L10 NiCu (space group P4/mmm, no. 123) by PBE => elastic stiffness constant C33 213.9 GPa, elastic stiffness constant C44 97.58 GPa, direction-averaged Drude plasma frequency 5.668 eV, intraband plasma energy for polarisation parallel to the basal plane 5.919 eV, Drude plasma energy ħω_p along the c axis 5.129 eV, orientationally averaged ρλ figure of merit 6.812 10⁻¹⁶ Ω m²
tetragonal Al2SbAs (space group P-4m2, no. 115), cell parameters taken from Ga2SbAs by r2SCAN => elastic stiffness constant C33 102.6 GPa, elastic stiffness constant C44 48.58 GPa, Hill-averaged Poisson ratio 0.265, speed of sound (longitudinal, polycrystalline) 5.427 km/s, polycrystalline transverse sound velocity 3.069 km/s, θD^el 344.1 K
tetragonal CsRbCl2 (space group P4/mmm, no. 123) by PBEsol => elastic stiffness constant C33 40.61 GPa, elastic stiffness constant C44 8.91 GPa, Hill-averaged Poisson ratio 0.257, speed of sound (longitudinal, polycrystalline) 3.014 km/s, polycrystalline transverse sound velocity 1.723 km/s, θD^el 180.0 K
trigonal Al2PAs (space group P3m1, no. 156), cell parameters taken from Ga2PAs by PBEsol => elastic stiffness constant C33 158.3 GPa, elastic stiffness constant C44 37.39 GPa, Hill-averaged Poisson ratio 0.282, speed of sound (longitudinal, polycrystalline) 6.720 km/s, polycrystalline transverse sound velocity 3.702 km/s, θD^el 442.9 K
rhombohedral KSbS2 (space group R-3m, no. 166) by PBE => elastic stiffness constant C33 66.00 GPa, elastic stiffness constant C44 24.39 GPa
tetragonal Cd2SeTe (space group P-4m2, no. 115) by PBE => elastic stiffness constant C33 50.38 GPa, elastic stiffness constant C44 19.03 GPa, Hill-averaged Poisson ratio 0.343, speed of sound (longitudinal, polycrystalline) 3.272 km/s, polycrystalline transverse sound velocity 1.601 km/s, θD^el 166.8 K
wurtzite AlN by PBE => elastic stiffness constant C33 352.1 GPa, elastic stiffness constant C44 111.5 GPa, Hill-averaged Poisson ratio 0.242, HV (empirical estimate) 18.19 GPa, speed of sound (longitudinal, polycrystalline) 10.52 km/s, polycrystalline transverse sound velocity 6.139 km/s [experiment: C33 395 GPa (hexagonal, single crystal, 298 K), C44 120 GPa (wurtzite, 300 K), Poisson's ratio 0.24 (ceramic, substrate material), Knoop hardness 11.77 GPa (ceramic, 100 g load), longitudinal speed of sound 11354 m/s (wurtzite), transverse speed of sound 6333 m/s (wurtzite)]
tetragonal InPS4 (space group I-4, no. 82) by PBEsol => elastic stiffness constant C33 37.67 GPa, elastic stiffness constant C44 20.66 GPa, Hill-averaged Poisson ratio 0.283, speed of sound (longitudinal, polycrystalline) 3.742 km/s, polycrystalline transverse sound velocity 2.057 km/s, θD^el 239.3 K [experiment: C33 40.56 GPa (Brillouin scattering), C44 22.8 GPa (Brillouin scattering)]
tetragonal PdNiGeSi (space group P4mm, no. 99) by PBEsol => elastic stiffness constant C33 301.7 GPa, elastic stiffness constant C44 77.73 GPa, Hill-averaged Poisson ratio 0.376
wurtzite AlAs by r²SCAN+D3(BJ)-ATM+SOC => elastic stiffness constant C33 164.0 GPa, elastic stiffness constant C44 35.69 GPa
trigonal MoSSe (space group P-3m1, no. 164) by rev-vdW-DF2 => elastic stiffness constant C33 51.96 GPa, elastic stiffness constant C44 14.56 GPa, Hill-averaged Poisson ratio 0.228
rhombohedral Rb4PtPd (space group R-3m, no. 166), cell parameters taken from K4PtPd by PBEsol => elastic stiffness constant C33 27.24 GPa, elastic stiffness constant C44 7.50 GPa, Hill-averaged Poisson ratio 0.363, speed of sound (longitudinal, polycrystalline) 2.430 km/s, polycrystalline transverse sound velocity 1.125 km/s, θD^el 114.2 K